| Crystal | Space group | Case | experiment | Method | Compression modulus [GPa] |
|---|---|---|---|---|---|
| Li8SnO6 (octalithium stannate) | P6_3cm | - | - | PBEsol | 74 |
| GaPO4 | I-4 | on the lattice of AlPO4 | - | r2SCAN | 24 |
| RhCu5Al2 | R-3m | - | - | PET-OMAD-S (machine-learned potential) | 156 |
| MnZnO2 | Pmc2_1 | - | - | PET-OMat-S (machine-learned potential) | 114 |
| ordered AlAs0.5Sb0.5 | P3m1 | - | - | PBEsol | 61 |
| ScInSi2O7 | C2 | - | - | SevenNet-l3i5 (machine-learned potential) | 153 |
| Na2MgZn | P63/mmc | - | - | PET-MAD-S 1.6 (machine-learned potential) | 20 |
| CaSnMoO6 | P312 | - | - | SevenNet-0 (machine-learned potential) | 89 |
| YAlO3 (yttrium monoaluminate) | Pm-3m | at the lattice parameters of LaAlO3 | YAlO3 (Pnma): bulk modulus 192 GPa (isothermal equation of state from diffraction to 8.8 GPa) | r2SCAN | 154 |
| NaCl-type boron monoarsenide | - | - | BAs (cubic, F-43m): bulk modulus 148 GPa | PBEsol | 145 |
| SrTiO3 (strontium titanium trioxide) | Pm-3m | at the lattice parameters of SrMnO3 | SrTiO3 (perovskite, Pm-3m): bulk modulus 174 GPa (isotropic aggregate) | PBEsol | 276 |
| TiSnSi2O8 | Immm | - | - | PBE | 220 |
| Na7AgB4O10 | P1 | - | - | MACE-MPA-0 (machine-learned potential) | 50 |
| CdZn2Al2O6 | R3m | - | - | SevenNet-0 (machine-learned potential) | 149 |
| NiZrO3 | R-3 | - | - | SevenNet-0 (machine-learned potential) | 136 |
| TaTiC2 | P4/mmm | - | - | PET-OMat-S (machine-learned potential) | 281 |